{"formula": "S4 Sn1 Zn3", "sg": "P4/mmm, tetragonal", "xc": "LDA", "ΔE_f [eV per atom]": -0.67}
{"formula": "Rh2 Ta1", "sg": "Cmcm, orthorhombic", "case": "biaxially strained by -3.6% in the (010) plane, cell otherwise fixed", "xc": "r²SCAN", "remark": "without LO-TO splitting", "highest-frequency Γ mode without LO–TO splitting [cm⁻¹]": 266}
{"formula": "Ag1 Al1 Co2", "sg": "P3m1, trigonal", "xc": "WC", "net magnetic moment μ [Bohr magnetons per atom]": 0.80}
{"formula": "Ga1 Sb2 Sc1 Te6", "sg": "R3m, rhombohedral", "xc": "r2SCAN+rVV10", "ΔE_f [eV per atom]": -0.45}
{"formula": "Al4 Mo2 Sc1", "sg": "I4/mmm, tetragonal", "xc": "MS2", "ΔE_f [eV per atom]": -0.36}
{"formula": "Cu2NiIn", "sg": "P4/mmm", "xc": "PBEsol", "atomic volume [Å^3/atom]": 13.2}
{"formula": "Mo1 Nb5 Sn2", "sg": "P-4m2, tetragonal", "xc": "PBEsol", "remark": "doubtful", "phonon-limited basal-plane resistivity at 300 K [μΩ cm]": 155.1, "c-axis resistivity due to electron-phonon scattering at 300 K [μΩ cm]": 220.0, "electron-phonon coupling parameter": 1.322, "electron mean free path at 300 K [nm]": 0.991}
{"formula": "Cd2 Hg1 S4 Zn1", "sg": "R3m, rhombohedral", "case": "uniaxial ε_[1-100] = +3%, ε_⊥ = 0", "xc": "r²SCAN", "remark": "without LO-TO splitting", "highest-frequency Γ mode without LO–TO splitting [cm⁻¹]": 311}
{"formula": "In1 Si1 Te4 Tl1 Zn1", "sg": "I222, orthorhombic", "xc": "BEEF-vdW", "remark": "without LO-TO splitting", "highest-frequency Γ mode without LO–TO splitting [cm⁻¹]": 330}
{"formula": "Cu1 Sb3 Ta2", "sg": "P-4m2, tetragonal", "xc": "LDA", "compression modulus [GPa]": 148}
{"formula": "Ba1 Ni4 O8", "sg": "R-3m, rhombohedral", "xc": "r²SCAN", "ΔE_f [eV per atom]": -1.37}
{"formula": "Cu2SiCl6", "sg": "R3", "xc": "rVV10", "lowest optical-branch frequency at the BZ center (negative for an imaginary mode) [cm⁻¹]": 69.28}
{"formula": "Ir2 Ni1 Pt1", "sg": "I-4m2, tetragonal", "case": "using the Ir2CoNi cell parameters", "xc": "PET-OMat-S (machine-learned potential)", "remark": "without LO-TO splitting", "highest-frequency Γ mode without LO–TO splitting [cm⁻¹]": 269}
{"formula": "δ′-NbN", "sg": "P63/mmc", "case": "-0.75% uniaxial strain along [1-100]", "xc": "r²SCAN", "lowest optical-branch frequency at the BZ center (negative for an imaginary mode) [cm⁻¹]": 175.2}
{"formula": "B2 RhGa", "sg": "Pm-3m", "experimental value": "volume = 13.55 Å³/atom (diffraction)", "xc": "MS2", "atomic volume [Å^3/atom]": 13.5}
{"formula": "Sc2ZrGaC", "sg": "P4/mmm", "xc": "r2SCAN+D3(BJ)-ATM", "N(E) within ~0.2 eV of E_F [states/eV per atom]": 0.372}
{"formula": "Mn2 Sb2 Sr1", "sg": "P-3m1, trigonal", "case": "+2% biaxial strain parallel to (0001)", "experimental value": "unstrained Mn2 Sb2 Sr1 (trigonal CaAl2Si2-type, P-3m1): a = 4.589, c = 7.753 Å (300 K, hexagonal setting, powder XRD)", "xc": "PBEsol", "remark": "not the ground state", "unit-cell edge length a [angstrom]": 4.344, "unit cell dimension c [angstrom]": 7.808, "mass per unit volume [g/cm³]": 5.738, "average nearest-neighbor distance [angstrom]": 2.751, "shortest Sr nearest-neighbour distance [angstrom]": 3.292, "maximum distance from Sr to its first-shell neighbors [angstrom]": 3.292}
{"formula": "Al1 Fe1 Ni1 Ti1", "sg": "F-43m, cubic", "xc": "HSEsol", "remark": "doubtful", "net magnetic moment μ [Bohr magnetons per atom]": 0.25}
{"formula": "Cu1 Ga1 Hf2", "sg": "Fm-3m, cubic", "xc": "LDA", "N(E) within ~0.2 eV of E_F [states/eV per atom]": 0.295}
{"formula": "Br1 C1 N1", "sg": "Pmmn, orthorhombic", "experimental value": "highest zone-centre phonon = 2190 cm⁻¹ (polycrystal, 78 K, Raman)", "xc": "PBEsol+D3(BJ)", "remark": "without LO-TO splitting", "highest-frequency Γ mode without LO–TO splitting [cm⁻¹]": 2220}
{"formula": "Na3Cd2Cl7", "sg": "I4/mmm", "xc": "TASK", "calculated direct gap E_g,dir [eV]": 4.335}
{"formula": "NaLi2AlF6", "sg": "R-3", "xc": "AFQMC", "cohesive energy E_c [eV per atom]": 4.766}
{"formula": "high-pressure clinoenstatite (MgSiO3)", "sg": "C2/c", "case": "-0.75% biaxial strain in the (001) plane", "experimental value": "unstrained MgSiO3 (R-3): highest zone-centre phonon = 802 cm⁻¹ (powder, 293 K, Raman spectroscopy)", "xc": "PBEsol", "remark": "without LO-TO splitting", "highest-frequency Γ mode without LO–TO splitting [cm⁻¹]": 1054}
{"formula": "Cu1 Hf1 Zn1 Zr1", "sg": "P4mm, tetragonal", "xc": "optB88-vdW", "ΔE_f [eV per atom]": -0.19}
{"formula": "Al1 Pd2 Zn1", "sg": "P4/mmm, tetragonal", "xc": "MS-B86bl", "ΔE_f [eV per atom]": -0.79}
{"formula": "Ca1 Ir2 Zr1", "sg": "P4/mmm, tetragonal", "xc": "SevenNet-l3i5 (machine-learned potential)", "atomic volume [Å^3/atom]": 19.7}
{"formula": "NiSn4", "sg": "I4/mmm", "case": "-1.2% biaxial strain in the (001) plane", "xc": "MACE-MPA-0 (machine-learned potential)", "atomic volume [Å^3/atom]": 23.8}
{"formula": "Ta2V", "sg": "P4/nmm", "xc": "HSE06", "N(E) within ~0.4 eV of E_F [states/eV per atom]": 1.048}
{"formula": "Au1 In2 Nb1", "sg": "P4/mmm, tetragonal", "xc": "r²SCAN", "ρλ perpendicular to the c-axis [10⁻¹⁶ Ω m²]": 22.80, "product of resistivity and electron mean free path along the c direction [10⁻¹⁶ Ω m²]": 21.60}
{"formula": "Al1 In2 N4 Sc1", "sg": "R3m, rhombohedral", "xc": "MACE-MPA-0 (machine-learned potential)", "lowest optical-branch frequency at the BZ center (negative for an imaginary mode) [cm⁻¹]": 90.31}
{"formula": "Cd2HgTe3", "sg": "Cmc21", "xc": "PET-OMAD-S (machine-learned potential)", "atomic volume [Å^3/atom]": 34.4}
{"formula": "Co1 Fe2 Mn1 Si4 Sr2", "sg": "C222, orthorhombic", "xc": "PBEsol", "atomic volume [Å^3/atom]": 16.3}